According to strained cells' stresses (r2SCAN), ilmenite NaBiO3 (R-3) has a longitudinal modulus M passed to AMSET of 110 GPa. At the Boltzmann equation in r2SCAN, with Sr's mass set to 137.3 level, SrCa2O3 (P-3m1, No. 164) (temperature: 300, mass of: Sr, mass: 137.3) shows a κl,avg (300 K, BTE, r2SCAN, mass of one element modified) of 8.08 W/(m·K), a lattice thermal conductivity along the most conductive direction at 300 K (BTE, r2SCAN, atomic mass of one element changed) of 8.99 W/(m·K), a minimum over directions of the lattice thermal conductivity κl at 300 K from r2SCAN Boltzmann transport with mass substitution on one element of 6.27 W/(m·K), a lattice thermal conductivity anisotropy κ_max/κ_min at 300 K with one element's mass changed (BTE, r2SCAN) of 1.43, an isotopically pure average lattice thermal conductivity at 300 K (r2SCAN, BTE, one element's mass changed) of 8.16 W/(m·K) and an average phonon linewidth-to-frequency ratio at 300 K from the r2SCAN Boltzmann transport equation with the mass of one element modified of 2.09 %. At the Boltzmann equation in r2SCAN level, Ga2SiS (I-42d, No. 122) shows an off-diagonal fraction κOD/κL at 300 K (BTE, r2SCAN) of 1.45 %, a r2SCAN Boltzmann-transport lattice thermal conductivity anisotropy (highest/lowest direction) at 300 K of 1.04, a smallest eigenvalue of the κL tensor at 300 K (r2SCAN-BTE) of 12.85 W/(m·K), an average phonon linewidth-to-frequency ratio at 300 K from the Boltzmann transport equation with r2SCAN of 1.46 %, a directionally averaged lattice thermal conductivity κL at 300 K from the r2SCAN phonon BTE of 13.03 W/(m·K) and an isotropically averaged lattice contribution to the thermal conductivity for a crystallite size of 20 nm at 300 K (DFT, r2SCAN) of 2.73 W/(m·K). At the r2SCAN+U level, NbV3O8 (Cmmm, No. 65) shows a magnetization M of 0.33 μB per atom. According to r2SCAN, the (100) surface plane of half-Heusler YPtSb has an E_surf of 1.20 J/m2. According to HSE06, MgV4O10 (Amm2, No. 38) has a theoretical smallest valence-to-conduction band separation at the same k-point of 1.90 eV, a mass density of 3.18 g cm⁻³ and an energy above the lowest-energy combination of other phases of 39 meV atom⁻¹. According to Meep, on r2SCAN, Pr2BiTe (I41/amd, No. 141) has a 365 nm extinction ratio as a wire-grid polarizer of 23.4 dB and a wire-grid transmittance T at λ = 365 nm of 67 %. According to Boltzmann equation in the hybrid HSE06, MnFeGaO4 (Imma, No. 74) has a coherence (tunnelling) conductivity normalised to total κL at 300 K (HSE06 + BTE) of 3.25 % and a mean relative phonon linewidth at 300 K (HSE06) of 2.4 %. At the r2SCAN level, Th6N5 (C2/m) shows a magnetization M of 0.00 μB per atom. At the r2SCAN level, Sr3Cu2Ge3 (Cmcm) shows a mass density of 5.14 g cm⁻³, an energy above the lowest-energy combination of other phases of 36 meV atom⁻¹, an atomization energy per atom of 3.60 eV per atom and an electronic density of states at the Fermi level N(EF) of 0.55 per eV per atom. At the G0W0 with spin-orbit coupling level, natisite-type Na2TiGeO5 shows a theoretical band-gap energy of 6.37 eV. In the lab, LuMn6Ge6 (P6/mmm) shows an ordered moment of 1.86 μB (for Mn, 300 K, neutron powder diffraction). At the r2SCAN level, LuMn6Ge6 (P6/mmm, No. 191) shows a maximum local magnetic moment of 2.43 μB, a magnetic polarization J of 0.00 T, an abs(P(EF)) of 0.00 % and an energy of the lowest non-ferromagnetic order relative to the ferromagnetic state of -21 meV per magnetic atom. At the r2SCAN+U level, Ba4Ag2O7 (P21/c) (temperature: 600, carriers: holes, doping: 19) shows a best-to-worst-axis S²σ ratio at 600 K from AMSET, at the hole concentration that maximises the best-axis S²σ of 5.0, a ZT_max (p-type, T = 600 K, κph assumed) of 0.13, a deformation potential E_def of the valence band of 0.8 eV, an ε∞ used in AMSET of 6.2 and an AMSET input static dielectric constant ε0 of 16.6. According to r2SCAN, Sr2OSe (Pmmn, No. 59) has a κL along the highest-κ direction at 300 K (r2SCAN, BTE) of 4.44 W/(m·K). According to r2SCAN+U, allochalcoselite (PbCu6O2(SeO3)2Cl5) has a shear modulus G of 11 GPa and a Young's modulus of 30 GPa. At the r2SCAN level, the (01-12) surface plane of SrCu2GeS4 (P3221, No. 154) shows an E_vac − E_VBM of 5.26 eV.